Computed values

formula  space group  case  functional  remark  result  experiment
Pd3 W1  I4/mmm, No. 139  -  LDA  -  N(E) within ~0.4 eV of EF 0.627 states/eV per atom  -
Ru3 Ti4 W1  P4/mmm, No. 123  -  r2SCAN  -  formation energy per atom -0.62 eV per atom  -
In1 Sn1 Sr2  Fm3̄m, No. 225  neutral missing tin atom, calculated in a cell of 32 atoms  r2SCAN  -  average outward relaxation of the first-neighbor shell around the defect -0.001 Å; greatest distance moved by any host atom 0.047 Å  -
S3 Se5 Sn2 Ta1 Ti1  Pm, No. 6  -  rev-vdW-DF2  -  cell volume per atom 23.8 Å3/atom  -
Au1 Mg1 Sc1  P6̄2m, No. 189  zinc on the gold site (next to 3 Mg and 6 Sc), sublattice concentration 1/9  r2SCAN  -  N(E) within ~0.4 eV of EF 0.756 states/eV per atom  -
Al5 Fe4 Ni1(110) surface  P4/mmm, No. 123  d_slab = 6.1 Å  PBEsol  -  magnetic moment 0.60 μB/atom  -
magnesium silicide (Mg₂Si)  P4/nmm, No. 129  (100) facet, d_slab = 4.1 Å  MACE-MPA-0 (machine-learned potential)  -  E_surf 0.65 J m-2  -
wolframite-type scandium niobate  -  -  HISS  -  calculated maximum gap around the Fermi energy 6.095 eV; calculated E_LUMO − E_HOMO 6.095 eV  band gap = 4.8 eV (monoclinic wolframite-type, powder, UV-vis diffuse reflectance)
Fe3 Si4(010) surface  C2/m, No. 12  d_slab = 3.6 Å  PBEsol  -  work function Φ 4.69 eV  -
Au5BiS4  P-1  (100) surface, 12.1 Å film  r2SCAN+SOC  -  calculated bandgap 0.28 eV  -
Cd1 Pb2 S3  P3̄m1, No. 164  neutral cadmium-on-lead antisite defect, calculated in a cell of 24 atoms  MVS  -  calculated maximum gap around the Fermi energy 0.936 eV; calculated E_LUMO − E_HOMO 0.936 eV  -
GdCuGa3  I4mm  (100) surface, 8.2 Å film  HSE12  doubtful: it includes the strain energy of another functional's geometry  E_surf 1.18 J m-2  -
Ag7 Al1(100) surface  I4/mmm, No. 139  d_slab = 10.1 Å  PBEsol  -  work function Φ 4.36 eV  -
Ta4 W3(010) surface  Cm, No. 8  d_slab = 6.4 Å  HSE06  -  N(E) within ~0.2 eV of EF 0.747 states/eV per atom  -
Ce2Pd4CuGa3  P-4m2  -  r2SCAN  doubtful: the cells may be in different spin or electronic states, so their differences needn't come from the stated change  magnetic moment 0.21 μB/atom  -
As1 Ir1 Te1  P2₁/c, No. 14  neutral arsenic-on-tellurium antisite defect, vs. pure elements, 24 atoms/cell  HSE06  doubtful: it includes the strain energy of another functional's geometry  energy of formation 0.70 eV  -
Br1 F2 Ge1 Tl1  P2₁/m, No. 11  2D sheet, 3 monolayers  r2SCAN+rVV10  doubtful: the cell may not be fully relaxed  electron affinity 3.29 eV  -
Ti4TaRu  C2/m  (110) surface, 11.6 Å film  PBEsol  -  work function Φ 3.50 eV  -
Nb3MoCo8  Cm  neutral Co vacancy (site 2 of 6), 36-atom cell, from the pure elements  SevenNet-l3i5 (machine-learned potential)  -  energy of formation 1.40 eV  -
Cl6 Li1 Ti1 Tl2(101̄0) surface  R3̄, No. 148  d_slab = 8.0 Å  r2SCAN  -  magnetic moment 0.10 μB/atom  -
Ag1 Hf1 Zr4  P4/mmm, No. 123  neutral interstitial carbon atom, calculated in a cell of 24 atoms  LDA  -  N(E) within ~0.4 eV of EF 1.023 states/eV per atom  -
N1 Ti1 V2  P4/nmm, No. 129  neutral vanadium-on-titanium antisite defect, calculated in a cell of 32 atoms  r2SCAN  -  N(E) within ~0.4 eV of EF 0.761 states/eV per atom  -
Al4 Ga4 N1 P7  P1, No. 1  cadmium on the gallium site (site 1 of 4), sublattice concentration 1/8  PBEsol  doubtful: it relaxed to a cell whose proportions differ from the given one's by over 8%  substitutional energy 1.56 eV  -
Ba3 Bi1 O9 Ru2  P3̄m1, No. 164  neutral missing ruthenium atom, calculated in a cell of 30 atoms  mBEEF  -  N(E) within ~0.4 eV of EF 0.567 states/eV per atom  -